Calculated properties

Calculations on the (1 0 0) surface of MnFeNi2 [No. 119] (film thickness 3.6 Å) with DFT (PBE) yield a mean NN distance of 2.392 Å, a slab thickness between the outermost nuclei of 2.545 Å and a smallest interatomic separation of 2.363 Å. When WSi2 (hexagonal, P6222) is measured, the band gap is 0.4 eV (film, from temperature dependence of resistivity, resistivity versus temperature). With DFT-LDA, we obtain for the (0 0 1) surface of tetragonal WSi2 (film thickness 7.9 Å) a calculated electronic band gap of 0.0 eV. Calculations on the (1 0 0) surface of BaMgGe [No. 129] (film thickness 6.9 Å) with DFT (PBEsol) yield a surface energy of 0.9 J/m2. Calculations on a neutral S vacancy in a sheet of WS2 (36-atom cell) with DFT (PBEsol) yield a conduction band minimum below the vacuum level of 4.4 eV. Calculations on Hf3CN2 [No. 164] with DFT (PBE) yield an average DOS within approximately ±0.2 eV of the Fermi level of 0.268 states/eV per atom, a G_VRH of 177.4 GPa, an isotropic Young's modulus in the Voigt–Reuss–Hill (VRH) scheme of 432.7 GPa, a C11 of 487.9 GPa, a C12 of 134.4 GPa and a C13 of 152.4 GPa. Calculations on the (11-20) surface of ZnSnN2 [P3m1] (3.4 Å film) with DFT (PBEsol) yield a mean NN distance of 1.926 Å, a slab thickness between the outermost nuclei of 1.976 Å and a smallest interatomic separation of 1.907 Å. With HSE06 hybrid DFT, we obtain for the (11-20) surface of CdHg2STe2 [No. 156] (film thickness 9.1 Å) a calculated electronic band gap of 1.6 eV. Calculations on a (001) film of NbC (about 11 Å thick, with Hf for the outermost Nb) with DFT (PBE) yield a mean NN distance of 2.210 Å, a separation of the outermost nuclei along the surface normal of 9.057 Å and a distance from a substituent to the closest unsubstituted atom of the slab of 2.202 Å. Calculations on the (1 0 0) surface of ZrO2 [No. 12] (film thickness 19.0 Å) with revPBE yield an ionization energy of 6.8 eV. With DFT (PBEsol), we obtain for RhCo2 [P-3m1] an average DOS within approximately ±0.2 eV of the Fermi level of 1.049 states/eV per atom, a DOS spin polarization near E_F of -6.71 % and a highest spin magnetic moment among all atomic sites of 1.706 μB. With DFT-LDA, we obtain for TiSnS2Se2 [No. 10] a bulk modulus K of 45 GPa. As measured, InN (P63mc) has a volume of 15.39 Å³/atom (diffraction). With PET-MAD-S 1.6+D3(BJ) (machine-learned potential), we obtain for InN a volume per atom of 15 Å3/atom. Calculations on CaZrAl2Pb2 [I4mm] with DFT-LDA yield a lowest zone-center optical phonon frequency (negative if imaginary) of 51.93 1/cm. Experiment gives GaAl2N3 (alloy, P63mc) a band gap of 4.87 eV (film, optical transmittance and reflectance). Calculations on a neutral missing N atom (next to 3 Al and 3 Ga) in GaAl2N3 [No. 164] (24 atoms per supercell) with HSE06 hybrid DFT yield a calculated largest eigenvalue gap in the neighborhood of the Fermi level of 1.603 eV and a calculated E_LUMO − E_HOMO of 0.000 eV. With PBE+D3(BJ), we obtain for ordered InSe0.5S0.5 [No. 8] an average interlayer spacing of 8.198 Å. With DFT (PBE), we obtain for a neutral missing O atom (next to 1 Mo) in ordered W0.5Mo0.5O3 [No. 99] (32 atoms per supercell) (remark: doubtful) a total magnetization of the cell of 0.444 μB and a highest spin magnetic moment among all atomic sites of 0.187 μB. Calculations on CdMg3SeTe2S [No. 25] with PET-MAD-S 1.6 (machine-learned potential) yield a ΔE_f of -1.1 eV atom⁻¹. Calculations on a neutral native Se interstitial in Zn3SeTe2 [No. 156] (24-atom supercell, elemental reference states) with r2SCAN meta-GGA yield a ΔE_f of 1.8 eV. Calculations on a neutral missing Cu atom (next to 9 Cu and 3 Pt) in PtCu4 [No. 166] (35-atom supercell, Cu-rich conditions) with r2SCAN meta-GGA (remark: doubtful: it includes the strain energy of another functional's geometry) yield a ΔE_f of 0.9 eV. Measurements on CdSe (P63mc) find an electron affinity of 4.95 eV (approximate value). With DFT-LDA, we obtain for the (1 1 0) surface of sphalerite-type CdSe (film thickness 6.6 Å) a conduction band minimum below the vacuum level of 4.2 eV. With PET-MAD-S 1.6 (machine-learned potential), we obtain for substitutional Zn on the B site in AlBN2 [No. 156] (biaxial ε_∥ = -1% on (0001), doping level 1/9) a ΔE_sub of 2.1 eV. Calculations on the (11-20) surface of MnNiTe2 [No. 166] (film thickness 5.7 Å) with SevenNet-l3i5 (machine-learned potential) yield a surface energy of 0.6 J/m2. Measurements on Cs3As5O9 (P31m) find a = 8.455, c = 6.026 Å (single crystal, single-crystal X-ray diffraction). Calculations on Cs3As5O9 [P31m] with DFT (PBE) yield a cell parameter a of 8.719 Å and a lattice parameter c of 6.231 Å. With DFT (PBEsol), we obtain for Mg3ZnSn2Si2O12 [R3] (remark: doubtful) a m_h* (harmonic average over directions) of 3.140 m₀.